Q: What does r2SCAN+rVV10 give for TaMo$_{2}$Se$_{4}$S$_{2}$ in R3m?
A: The logarithmic volume derivative of the magnetic moment is 1.25 and the modulus of hydrostatic compression is 39.9 GPa.

Task: estimate the r2SCAN result for HfMnSi in Pnma.
Answer: logarithmic volume derivative of the magnetic moment 1.22 and modulus of hydrostatic compression 137 GPa

Q: What does r2SCAN give for V4SiAs2 in I4/mcm?
A: The logarithmic volume derivative of the magnetic moment is 4.52 and the modulus of hydrostatic compression is 110 GPa.

Task: estimate the r2SCAN result for V$_{3}$Zn$_{2}$ in I4/mmm.
Answer: logarithmic volume derivative of the magnetic moment 4.42 and modulus of hydrostatic compression 119 GPa

Task: estimate the r2SCAN result for Y$_{5}$Rh$_{2}$Au in I4/mcm.
Answer: logarithmic volume derivative of the magnetic moment 1.48 and modulus of hydrostatic compression 72.6 GPa

Task: estimate the r2SCAN result for CrRuAs in P$\bar{6}$2m.
Answer: logarithmic volume derivative of the magnetic moment 0.73 and modulus of hydrostatic compression 174 GPa

Q: What does r2SCAN give for FeNi5P in P4/mmm?
A: The logarithmic volume derivative of the magnetic moment is 0.59 and the modulus of hydrostatic compression is 207 GPa.

Task: estimate the r2SCAN result for YbFe$_{4}$Al$_{8}$ in I4/mmm.
Answer: logarithmic volume derivative of the magnetic moment 1.48 and modulus of hydrostatic compression 110 GPa

Q: What does r2SCAN give for CaFe$_{4}$B$_{4}$ in P4$_{2}$/n?
A: The logarithmic volume derivative of the magnetic moment is 2.08 and the modulus of hydrostatic compression is 155 GPa.

Task: estimate the r2SCAN result for FeSb$_{3}$ skutterudite.
Answer: logarithmic volume derivative of the magnetic moment 2.56 and modulus of hydrostatic compression 71.4 GPa
In the lab, FeSb3 (Im-3) shows a bulk modulus of 86 GPa (skutterudite (CoAs3 type), powder, high-pressure XRD).

Task: estimate the r2SCAN result for MgNiPt$_{6}$ in P4/mmm.
Answer: logarithmic volume derivative of the magnetic moment 1.62 and modulus of hydrostatic compression 222 GPa

Task: estimate the r2SCAN result for CrRu$_{3}$P$_{2}$ in Pmc2$_{1}$.
Answer: logarithmic volume derivative of the magnetic moment 1.30 and modulus of hydrostatic compression 214 GPa

Task: estimate the r2SCAN+U result for NiRuTeO$_{6}$ in P$\bar{3}$1c.
Answer: logarithmic volume derivative of the magnetic moment 0.28 and modulus of hydrostatic compression 142 GPa

Task: estimate the r2SCAN result for CrRh$_{6}$Al in P4/mmm.
Answer: logarithmic volume derivative of the magnetic moment 2.25 and modulus of hydrostatic compression 236 GPa

Task: estimate the r2SCAN result for Zr$_{3}$Fe$_{2}$Si$_{3}$ in Cmcm.
Answer: logarithmic volume derivative of the magnetic moment 1.70 and modulus of hydrostatic compression 146 GPa

Q: What does r2SCAN+rVV10 give for Y6CN2 in C2/m?
A: The logarithmic volume derivative of the magnetic moment is 0.60 and the modulus of hydrostatic compression is 76.6 GPa.

Task: estimate the r2SCAN result for Zr$_{3}$Mn$_{2}$Ni in P4/mmm.
Answer: logarithmic volume derivative of the magnetic moment 0.91 and modulus of hydrostatic compression 97.2 GPa

Task: estimate the r2SCAN result for HfMnIr$_{2}$ in P4/mmm.
Answer: logarithmic volume derivative of the magnetic moment 0.52 and modulus of hydrostatic compression 220 GPa

Q: What does r2SCAN give for V$_{15}$Mn in Cmmm?
A: The logarithmic volume derivative of the magnetic moment is 11.1 and the modulus of hydrostatic compression is 150 GPa.

Q: What does r2SCAN give for CrMn$_{3}$Co$_{4}$ in I4/mmm?
A: The logarithmic volume derivative of the magnetic moment is 0.78 and the modulus of hydrostatic compression is 160 GPa.

Task: estimate the r2SCAN result for Ba5Sr4Ca4 in Cm.
Answer: logarithmic volume derivative of the magnetic moment -0.06 and modulus of hydrostatic compression 11.0 GPa

Q: What does r2SCAN give for Ti$_{5}$Rh$_{4}$In in P4/mmm?
A: The logarithmic volume derivative of the magnetic moment is 1.83 and the modulus of hydrostatic compression is 160 GPa.

Task: estimate the r2SCAN result for GdCuAl in P-62m.
Answer: logarithmic volume derivative of the magnetic moment 0.03 and modulus of hydrostatic compression 84.9 GPa

Q: What does r2SCAN give for Ni$_{8}$Pt in I4/mmm?
A: The logarithmic volume derivative of the magnetic moment is 0.54 and the modulus of hydrostatic compression is 225 GPa.